Calculated properties

formula  space group  system  measured  theory  WF [eV]
Ta2N3  P21/m  (101) surface  -  r2SCAN meta-GGA  5.19
C49-TiSi$_2$  -  (130) surface  TiSi2 (Fddd): work function 4.53 eV (photoemission in ultrahigh vacuum)  r2SCAN meta-GGA  4.35
Ta2AlC MAX phase  P63/mmc  (10-10) surface  -  r2SCAN meta-GGA  4.01
YUPd$_6$  P4/mmm  (111) surface  -  r2SCAN meta-GGA  3.79
Nb$_5$Ge$_3$C  P6$_3$/mcm  (21-30) surface  -  r2SCAN meta-GGA  4.55
MgHfCu$_4$  F-43m  (110) surface  -  r2SCAN meta-GGA  4.29
TaW  Cmmm  (110) surface  -  r²SCAN+rVV10  4.53
Fe$_2$Al$_{13}$  P-1  (023) surface  -  r2SCAN meta-GGA  4.07
Y$_4$PbS$_2$  Cmcm  (130) surface  -  r2SCAN meta-GGA  3.28
Hf$_2$AlN MAX phase  P6$_3$/mmc  (10-10) surface  -  r2SCAN meta-GGA  3.75
Bi$_2$AsTe  R-3m  (11-20) surface  -  r²SCAN+rVV10  4.06
WAlSi  P3212  (11-21) surface  -  DFT-LDA  4.73